alpha-SnS by DFT (PBE) => volume 25.6 Å^3/atom [experiment: volume = 24.54 Å³/atom (diffraction)]
orthorhombic BaBr2 (Pnma) by r2SCANh => volume 34.6 Å^3/atom [experiment: volume = 33.90 Å³/atom (diffraction)]
cubic Laves phase Co₂Hf by revPBE+D3 => volume 13.1 Å^3/atom [experiment: volume = 13.68 Å³/atom (diffraction)]
V₆O₁₃ (C2/m, #12) by r2SCANh => volume 11.3 Å^3/atom [experiment: volume = 11.49 Å³/atom (diffraction)]
MnPS₃ (C2/m, #12) by r2SCAN+D3 (remark: D3 may have made this false) => volume 20.2 Å^3/atom
scheelite-type WBaO₄ by SCAN => volume 16.7 Å^3/atom
TlAsS2 (P21/c) by vdW-DF3-opt2 => volume 25.8 Å^3/atom [experiment: volume = 25.73 Å³/atom (diffraction)]
monoclinic VLaO₄ by r2SCAN meta-GGA => volume 13.9 Å^3/atom [experiment: volume = 13.90 Å³/atom (293 K, diffraction)]
CdCl₂ (R3̄m, #166) by revPBE+D3 => volume 24.8 Å^3/atom [experiment: volume = 24.94 Å³/atom (diffraction)]
cubic ZrO2 (Fm-3m) by r2SCAN meta-GGA => volume 11.0 Å^3/atom [experiment: volume = 10.99 Å³/atom (diffraction)]
ulexite (NaCaB₅O₆(OH)₆·5H₂O) by revTPSS => volume 8.7 Å^3/atom [experiment: volume = 8.61 Å³/atom (diffraction)]
ZnEu₂Ge₂OS₆ (P4̄2₁m, #113) by DFT (PBEsol) => volume 21.6 Å^3/atom